Simulation summary

At the PBEsol level, Al$_3$GaN$_3$P [Amm2, orthorhombic] shows a bulk modulus of 150 GPa.

At the r2SCAN+rVV10 level, monoclinic W2SeSTe2 [#6] shows a mean distance from S to its 3 nearest neighbours of 2.425 Å and a mean distance from Se to its 3 nearest neighbours of 2.554 Å.

According to HSE06, HfCu$_2$Rb$_2$S$_4$ [C222, orthorhombic] (-1.5% [001] uniaxial strain) has a lowest optical phonon at the zone centre (negative if imaginary) of 41.48 cm⁻¹.

At the PET-OMat-S (machine-learned potential) level, CoCu8 [I4/mmm] shows an energy of formation of 0.07 eV per atom.

At the r2SCAN+D3(BJ)-ATM level, SrTeSO$_6$ [R3, rhombohedral] shows a highest zone-centre vibration of the computed cell of 1226 cm⁻¹.

At the rev-vdW-DF2 level, KNaZr2O6 [Cm] shows a volume of 14.1 Å³ per atom.

According to PET-OMAD-S (machine-learned potential), CuPt$_2$W [P4/mmm, tetragonal] ((100) plane strained biaxially by +1.5%) has a volume of 14.4 Å³ per atom.

According to AM05, LuNaS$_2$ [R$\bar{3}$m, rhombohedral] ((0001) plane strained biaxially by +1.5%) has a volume of 21.9 Å³ per atom. Experiment gives unstrained LuNaS2 (R-3m) a volume of 21.49 Å³/atom (293 K, diffraction).

At the r2SCAN+D4 level, SiSe$_2$ [P3$_2$21, trigonal] shows a volume of 25.1 Å³ per atom. In experiments on SiSe2 (Ibam), the volume is 28.28 Å³/atom (diffraction).

At the HISS level, LuHOSe [P2$_1$/m, monoclinic] shows a calculated smallest direct gap of 4.165 eV.

According to HSEsol, InS [R3m, rhombohedral] ((0001) plane strained biaxially by -2.4%) has a calculated smallest direct gap of 2.039 eV. Experiment gives unstrained InS (Pnnm) a smallest direct gap of 2.44 eV (single crystal, 300 K, optical measurements).

According to r²SCAN, IrKTe$_2$ [P$\bar{3}$m1, trigonal] has a volume of 28.3 Å³ per atom.

At the HSE06 level, BSi2As [I-42d] (+1% biaxial strain in the (100) plane, other dimensions held) shows a lowest optical phonon at the zone centre (negative if imaginary) of 158.4 cm⁻¹.

At the PBEsol level, Cu$_4$Ca$_2$SeS$_3$ [Cm, monoclinic] (remark: doubtful) shows a mean electronic relative permittivity of 9.080 and a long-wavelength refractive index (mean over directions) of 3.013.

According to PBEsol, Zn$_2$CdMg$_3$O$_6$ [P3m1, trigonal] has a lowest optical phonon at the zone centre (negative if imaginary) of 41.00 cm⁻¹.

According to HSE06, GaB$_2$As$_2$Sb [P3m1, trigonal] has an energy of formation of 0.05 eV per atom.